In2GaP2As (space group Immm, orthorhombic), at 10 GPa by r2SCAN -> lattice parameter a 3.671 Å, unit-cell edge length b 5.258 Å, c-axis lattice parameter 11.36 Å, crystallographic density Dx 6.606 g cm⁻³, nearest-neighbor distance averaged over all atoms 2.583 Å
Ta7Ni (space group I4/mmm), at 1.5 GPa by r2SCAN -> lattice parameter a 4.551 Å, c-axis lattice parameter 13.17 Å, crystallographic density Dx 16.14 g cm⁻³, nearest-neighbor distance averaged over all atoms 2.788 Å, shortest Ni–neighbor distance in the first coordination shell 2.781 Å, distance from Ni to its farthest first-shell neighbor 2.781 Å
Ti4Mn3Pd (space group P4/mmm, tetragonal) by r2SCAN (remark: doubtful) -> lattice parameter a 4.304 Å, c-axis lattice parameter 6.076 Å, crystallographic density Dx 6.825 g cm⁻³, nearest-neighbor distance averaged over all atoms 2.611 Å, shortest Mn–neighbor distance in the first coordination shell 2.586 Å, distance from Mn to its farthest first-shell neighbor 2.684 Å
Pb3Ni2O5 (space group Cmmm, orthorhombic) by r²SCAN+rVV10 -> lattice parameter a 3.848 Å, unit-cell edge length b 21.39 Å, c-axis lattice parameter 3.457 Å, crystallographic density Dx 9.558 g cm⁻³, nearest-neighbor distance averaged over all atoms 2.072 Å
C7H10O5 (space group P21, monoclinic), at 1 GPa by r²SCAN+D3(BJ) -> lattice parameter a 5.040 Å, c-axis lattice parameter 9.431 Å, crystallographic density Dx 1.616 g cm⁻³, nearest-neighbor distance averaged over all atoms 1.143 Å, shortest O–neighbor distance in the first coordination shell 0.989 Å, distance from O to its farthest first-shell neighbor 1.473 Å
ZnHg2SSe2 (space group P3m1, trigonal) by r2SCAN -> lattice parameter a 3.887 Å, c-axis lattice parameter 9.730 Å, crystallographic density Dx 8.564 g cm⁻³, nearest-neighbor distance averaged over all atoms 2.727 Å, shortest Hg–neighbor distance in the first coordination shell 2.822 Å, distance from Hg to its farthest first-shell neighbor 2.855 Å
CaWF6 (space group Fm-3m, cubic) by r2SCAN -> lattice parameter a 8.436 Å, crystallographic density Dx 3.738 g cm⁻³, nearest-neighbor distance averaged over all atoms 2.005 Å
CdB2O4 (space group I4/m, tetragonal) by HSE06 -> lattice parameter a 6.053 Å, c-axis lattice parameter 4.049 Å, crystallographic density Dx 4.434 g cm⁻³, nearest-neighbor distance averaged over all atoms 1.584 Å, shortest B–neighbor distance in the first coordination shell 1.477 Å, distance from B to its farthest first-shell neighbor 1.477 Å
C4H12Si (space group Pnma, orthorhombic), at 2 GPa by HSE06+D3 -> lattice parameter a 12.23 Å, unit-cell edge length b 7.457 Å, c-axis lattice parameter 5.904 Å, crystallographic density Dx 1.088 g cm⁻³, nearest-neighbor distance averaged over all atoms 1.135 Å, shortest C–neighbor distance in the first coordination shell 1.088 Å; vs observed: C4H12Si (Pnma): a = 13.131, b = 8.198, c = 6.329 Å (single crystal, 100 K, single-crystal X-ray diffraction, on the paper's own axes)
GeP (space group P-3m1, trigonal) by rev-vdW-DF2 -> lattice parameter a 3.708 Å, c-axis lattice parameter 6.850 Å, crystallographic density Dx 4.220 g cm⁻³, nearest-neighbor distance averaged over all atoms 2.380 Å; vs observed: GeP (tetragonal high-pressure phase (distorted NaCl), quenched, I4mm): density = 4.9 g/cm³ (X-ray density)
BaCaAl4Se4Te4 (space group C222) by r2SCAN -> lattice parameter a 6.514 Å, unit-cell edge length b 11.66 Å, c-axis lattice parameter 11.46 Å, crystallographic density Dx 4.241 g cm⁻³, nearest-neighbor distance averaged over all atoms 2.601 Å, shortest Al–neighbor distance in the first coordination shell 2.387 Å
C12H24N2S2 (space group P-1) by r²SCAN+D3(BJ) -> lattice parameter a 4.576 Å, unit-cell edge length b 6.039 Å, c-axis lattice parameter 13.91 Å, crystallographic density Dx 1.236 g cm⁻³, nearest-neighbor distance averaged over all atoms 1.126 Å, shortest S–neighbor distance in the first coordination shell 1.671 Å
La3FeO6 (space group Cmc21, orthorhombic), nonmagnetic calculation by PBEsol -> lattice parameter a 9.269 Å, unit-cell edge length b 11.62 Å, c-axis lattice parameter 5.657 Å, crystallographic density Dx 6.201 g cm⁻³, nearest-neighbor distance averaged over all atoms 2.081 Å
CsCrTe2 (space group R3m) by PBEsol -> lattice parameter a 4.126 Å, c-axis lattice parameter 25.30 Å, crystallographic density Dx 5.878 g cm⁻³, nearest-neighbor distance averaged over all atoms 2.985 Å, shortest Te–neighbor distance in the first coordination shell 2.750 Å, distance from Te to its farthest first-shell neighbor 2.757 Å
bixbyite In2O3 (space group Ia-3, cubic), biaxially strained by +1.5% in the (111) plane by r2SCAN -> lattice parameter a 10.23 Å, crystallographic density Dx 6.889 g cm⁻³, nearest-neighbor distance averaged over all atoms 2.151 Å, shortest In–neighbor distance in the first coordination shell 2.127 Å, distance from In to its farthest first-shell neighbor 2.256 Å, lattice strain Δd/d0 of the (111) planes -1.444 %; vs observed: unstrained In2O3 (D5_3, Ia-3): density = 7.179 g/cm³; unstrained In2O3 (cubic, Ia-3): a = 10.14 Å
Ti7Bi (space group I4/mmm, tetragonal), biaxially strained by -1.5% in the (110) plane by r2SCAN -> lattice parameter a 4.063 Å, c-axis lattice parameter 17.22 Å, crystallographic density Dx 6.359 g cm⁻³, nearest-neighbor distance averaged over all atoms 2.839 Å, shortest Bi–neighbor distance in the first coordination shell 2.839 Å, distance from Bi to its farthest first-shell neighbor 3.055 Å